Al6Ir (space group I4/mmm)
functional: PET-OMat-S (machine-learned potential)
E_f: -0.26 eV/atom

Bi2S2Te (space group I41md)
functional: r2SCAN+D3(BJ)
E_f: -0.16 eV/atom

MgHgSeTe (space group P4/mmm)
functional: PET-OMat-S (machine-learned potential)
E_f: -0.47 eV/atom

InWN2 (space group P63/mmc)
functional: SevenNet-l3i5 (machine-learned potential)
E_f: -0.12 eV/atom

SnMgO3 (space group Pnma)
functional: MACE-MPA-0 (machine-learned potential)
E_f: -2.17 eV/atom

ordered Sn0.25Ge0.5Si0.25 (space group Cm), Cm order with 50% unlike pairs
functional: DFT (PBE)
E_f: 0.08 eV/atom

Mo4SSeTe6 (space group P3m1)
functional: rev-vdW-DF2
E_f: -0.37 eV/atom

In5AlN6 (space group R3)
functional: SevenNet-l3i5 (machine-learned potential)
E_f: -0.17 eV/atom

NbTa5C6 (space group P-3m1)
functional: WC
remark: doubtful: it includes the strain energy of another functional's geometry
E_f: -0.66 eV/atom

tetragonal MnCaO3
functional: DFT (PBE)
E_f: -2.30 eV/atom
expt.: MnCaO3 (Pnma): formation enthalpy = -1238 kJ/mol, or -2.566 eV/atom (powder)

Al2ScLaO6 (space group Imm2)
functional: SevenNet-0 (machine-learned potential)
E_f: -3.25 eV/atom

Sn3Au (space group Pm-3m)
functional: DFT (PBEsol)
E_f: 0.02 eV/atom